With N12-SX, we obtain for a (110)-oriented surface of KPbF₂Br (Cmcm, orthorhombic) (film 10.8 angstroms in thickness) a calculated band-gap energy of 5.0 eV. With hybrid DFT (HSE06), we obtain for Ca₂Bi₂TeSe₃Br₂ (Cm, monoclinic) a calculated band-gap energy of 2.2 eV. With HSEsol, we obtain for a (101̄0)-oriented surface of Ca₂MgAg₃ (P3̄m1, trigonal) (film 4.3 angstroms in thickness) a calculated band-gap energy of 0.0 eV. Calculations on a (112̄0) thin film of Fe₆Co (slab thickness ca. 10 Å, Miller indices {321} in the underlying cubic lattice, Al substitution at the outermost Fe positions) with hybrid DFT (HSE06) yield a calculated band-gap energy of 0.0 eV. With DFT-LDA, we obtain for a (0001)-oriented surface of MgNi₃ (P6₃/mmc, hexagonal) (film 6.2 angstroms in thickness) a calculated band-gap energy of 0.0 eV. With EV93, we obtain for a 2D sheet of ordered In₂S₁.₅Se₁.₅ (Pm, monoclinic) (2 monolayers) (remark: doubtful: the gap is so narrow that the bands may be crossed or inverted) a calculated band-gap energy of 0.0 eV. Calculations on a (112̄0)-oriented surface of Ti₂Cr₂C₃N (R3̄m, rhombohedral) (film 4.4 angstroms in thickness) with hybrid DFT (HSE06) yield a calculated band-gap energy of 0.0 eV. Calculations on a (010)-oriented surface of CoRhAs₂ (P2₁/m, monoclinic) (film 5.3 angstroms in thickness) with WC yield a calculated band-gap energy of 0.0 eV. With hybrid DFT (HSE06), we obtain for ZnGa₂S₂Te₂ (P1, triclinic) a calculated band-gap energy of 2.3 eV. With hybrid DFT (HSE06), we obtain for a (001)-oriented surface of TiNiAl₂ (Cmcm, orthorhombic) (film 6.2 angstroms in thickness) a calculated band-gap energy of 0.0 eV. Calculations on Hf₈Ni₄As₃P (Cm, monoclinic) with HISS yield a calculated band-gap energy of 0.0 eV. With DFT (PBEsol), we obtain for FePd₈ (I4/mmm, tetragonal) a calculated band-gap energy of 0.0 eV. Calculations on the (11-20) surface of hexagonal Gd2O2S (P-3m1) (7.6 Å film) with HSE03 yield a calculated band-gap energy of 3.2 eV. Experimentally, bulk Gd2O2S (P-3m1) has an optical gap of 4.6 eV (roughly, at an unstated temperature). With hybrid DFT (HSE06), we obtain for the (11-20) surface of Na4AgI5 (R-3m) (4.5 Å film) a calculated band-gap energy of 3.9 eV. With hybrid DFT (HSE06), we obtain for a (001) thin film of MnGaSn (~12 Å thick, outermost Sn replaced by In) a calculated band-gap energy of 0.0 eV. Calculations on a (111)-oriented surface of Tl₂ReCl₆ (Fm3̄m, cubic) (film 5.6 angstroms in thickness) with DFT (r2SCAN) (remark: not the ground state) yield a calculated band-gap energy of 1.7 eV.